Simulation summary

Q: What does DFT-PBE give for LaCeCl6 (P-6)?
A: The largest local spin magnetic moment μ_spin is 0.981 μ_B.

Q: What does vdW-DF-C09 give for an atomically thin sheet of WSeTe (bilayer, 180° twist, Te on top of W) (remark: doubtful)?
A: The ionization potential is 5.52 eV.

Q: What does DFT-PBEsol give for Mg2ZnCdO4 (P-4m2) ((1,1) superlattice)?
A: The average electron effective mass is 0.24 m0.

Q: What does DFT-PBEsol give for CuRh (R-3m) ((2,2) superlattice)?
A: The near-Fermi-level density of states (DOS, window half-width ≈ 0.4 eV) is 0.964 states/eV per atom, the Drude ħω_p (rms average over x, y and z) is 6.462 eV, the in-plane Drude plasma frequency is 6.675 eV, the c-axis Drude plasma frequency is 6.012 eV, the direction-averaged resistivity scaling figure of merit (ρ0λ) is 6.195 10⁻¹⁶ Ω m² and the resistivity–mean free path product in the basal plane is 5.632 10⁻¹⁶ Ω m².

Q: What does DFT-PBEsol give for an atomically thin sheet of FeBr2 (iron(II) bromide) (bilayer, 180° twist, Br above subsurface Br)?
A: The net magnetization is 1.33 μB/atom.

Task: estimate the rev-vdW-DF2 result for an atomically thin sheet of TaS2 (tantalum disulfide).
Answer: WF 5.25 eV

Task: estimate the PBE0 result for TiSe2 (titanium diselenide) (I-42d).
Answer: calculated VBM–CBM gap 2.45 eV
Experiment gives TiSe2 (1T, normal (undistorted) phase, P-3m1) a band gap of 0.08 eV (single crystal, ARPES).

Q: What does DFT (LDA) give for Mo2TeSSe2 (R3m) ((2,2) superlattice)?
A: The E_f is -0.62 eV per atom.

Task: estimate the DFT-PBE result for TiNbSiGe (Pmm2).
Answer: E_f -0.37 eV per atom

Task: estimate the PET-OMAD-S (machine-learned potential) result for ScInN2 (P3m1) ((2,2) superlattice).
Answer: average volume per atom 14.7 Å3/atom

Task: estimate the DFT-PBE result for AlAs (P63mc).
Answer: average volume per atom 18.6 Å3/atom
When AlAs (F-43m) is measured, the volume is 22.67 Å³/atom (diffraction).

Q: What does PBE+D3(BJ) give for Tl2Ga2SSe3 (P3m1)?
A: The lattice constant a is 3.905 Å, the cell length c is 16.12 Å, the theoretical density is 6.375 g/cm³, the average nearest-neighbor distance is 2.572 Å and the average distance between Ga and its 4 nearest neighbours is 2.542 Å.

Task: estimate the Stillinger-Weber (force field) result for Cd2TeSe (P3m1).
Answer: average volume per atom 30.7 Å3/atom

Q: What does DFT (r2SCAN) give for Co2Ni2SiGe3 (Pm) ((1,1) superlattice)?
A: The near-Fermi-level density of states (DOS, window half-width ≈ 0.4 eV) is 0.334 states/eV per atom.

Task: estimate the SevenNet-0 (machine-learned potential) result for Ta2VN3 (P-6).
Answer: average volume per atom 11.0 Å3/atom

Task: estimate the MACE-MPA-0 (machine-learned potential) result for Mg3Sn3S4Se2 (P2/c) ((2,2) superlattice).
Answer: E_f -0.83 eV per atom

Task: estimate the HSE06@PBE result for an atomically thin sheet of CaCl2 (calcium chloride) (bilayer, parallel stacking, Cl above subsurface Cl).
Answer: electron affinity (EA) 1.79 eV

Task: estimate the DFT-PBE result for Pb4C2SnGe (P3m1) ((2,2) superlattice).
Answer: calculated VBM–CBM gap 0.00 eV

Task: estimate the DFT (LDA) result for an atomically thin sheet of Y2Te2Se.
Answer: ionization potential 5.90 eV

Q: What does vdW-DF-cx give for a sheet of MoTe2 (two layers, turned 180°, Te over Te)?
A: The electron affinity (EA) is 3.88 eV.

Q: What does GFN1-xTB (tight binding) give for Al3Ga3P4As2 (Cm) ((2,2) superlattice)?
A: The average volume per atom is 22.1 Å3/atom.

Task: estimate the r²SCAN+rVV10 result for a sheet of Bi2Te3 (two layers, parallel, Te over Te).
Answer: electron affinity (EA) 4.35 eV

Task: estimate the rSCAN result for an atomically thin sheet of VS2 (vanadium disulfide) (double layer, 180° relative rotation, S facing a hollow of the other layer).
Answer: WF 6.02 eV

Task: estimate the DFT-PBE result for GaInNAs (P3m1).
Answer: theoretical density 5.750 g/cm³, average nearest-neighbor distance 2.277 Å, lattice constant a 3.713 Å, cell length c 6.613 Å and mean In NN distance 2.187 Å

Task: estimate the DFT-PBE result for NaNbO3 (sodium niobate) (R3c).
Answer: theoretical density 4.420 g/cm³, average nearest-neighbor distance 2.001 Å, lattice constant a 5.540 Å, cell length c 13.90 Å and average distance between Na and its 6 nearest neighbours 2.494 Å
Experiment gives it a = 5.481, c = 13.685 Å (12 K, neutron powder diffraction). Experiment gives NaNbO3 (orthorhombic, Pbcm) a density of 4.55 g/cm³.

Q: What does DFT (r2SCAN) give for HfTaNbC3 (P3m1)?
A: The E_f is -0.88 eV per atom.

Task: estimate the DFT-PBE result for Cd4MgZnN4 (P4/mmm) ((1,1) superlattice).
Answer: calculated VBM–CBM gap 0.00 eV

Q: What does rev-vdW-DF2 give for an atomically thin sheet of PtTe?
A: The WF is 4.89 eV.

Task: estimate the PBE+D3(BJ) result for an atomically thin sheet of InGaSeTe (bilayer, 180° twist, Se on top of Te) (remark: doubtful).
Answer: electron affinity (EA) 4.49 eV

Task: estimate the DFT-PBE result for Hf2SnSiO8 (P-1) ((1,1) superlattice).
Answer: average electron effective mass 0.45 m0

Task: estimate the DFT-PBEsol result for PdPtSi2 (Pmn21) (2 + 2 superlattice) (remark: doubtful: the average over energy may be far from the value at the Fermi level itself, and can even change the other way).
Answer: near-Fermi-level density of states (DOS, window half-width ≈ 0.4 eV) 0.250 states/eV per atom

Q: What does DFT (r2SCAN) give for NbWS4 (P-6m2) (remark: doubtful: it includes the strain energy of another functional's geometry)?
A: The E_f is -1.00 eV per atom.